DFT results

Compound	Symmetry	System	Theory	Remark	Formation energy per atom [eV atom⁻¹]	lab value
TiCrTa$_2$O$_8$	Imm2, no. 44	-	BLYP	doubtful: it includes the strain energy of another functional's geometry	-2.85	-
VNbO$_4$	P2$_1$/c, no. 14	-	DFT-PBE	doubtful: it includes the strain energy of another functional's geometry	-2.53	-
In$_6$Te$_3$Se$_2$S	-	2D form	DFT-PBEsol	-	-0.36	-
GeO$_2$	P1, no. 1	-	DFT-PBEsol	-	-1.62	GeO2 (phase not stated): formation enthalpy = -538 kJ/mol (298 K)
ZrSnSSe3	Cm	sheet, 1 layer	PBE+D3(BJ)	-	-0.75	-
Ba$_2$Ti$_2$S$_5$O	I4/mmm, no. 139	-	TPSS	doubtful: it includes the strain energy of another functional's geometry	-1.93	-
ordered PdGe$_{0.5}$Si$_{0.5}$	P2$_1$, no. 4	-	DFT-PBE	-	-0.37	-
1T-TaS$_2$	P$\bar{3}$m1, no. 164	-	r2SCAN+D3(BJ)	-	-1.24	TaS2 (P63/mmc): formation enthalpy = -354 kJ/mol (powder, Kubaschewski's thermochemical tables)
TaWS$_4$	C2/m, no. 12	-	PBE+D3(BJ)	-	-1.07	-
TiTaCN	R3m	-	DFT-PBE	doubtful: it includes the strain energy of another functional's geometry	-1.18	-
ordered Ge$_{1.5}$SnSi$_{0.5}$N$_4$	Pm, no. 6	-	PW91	doubtful: it includes the strain energy of another functional's geometry	-0.05	-
MgTiAgTl	F$\bar{4}$3m, no. 216	-	DFT-PBE	-	0.06	-